With DFT-PBE, we obtain for perovskite-type LaRh$_{3}$B a V/N of 16 A^3/atom. In the lab, it shows a volume of 15.42 Å³/atom (diffraction). Calculations on Pb3S2Se (space group I4/mmm) (+0.5% uniaxial strain along [001]) with DFT-PBEsol yield a V/N of 27 A^3/atom.